DFT results

1. chalcopyrite beryllium silicon nitride (I-42d, no. 122): MACE-MPA-0 (machine-learned potential) average volume per atom 8 Å3/atom; vs experiment: BeSiN2 (Pna21): volume = 8.36 Å³/atom (diffraction)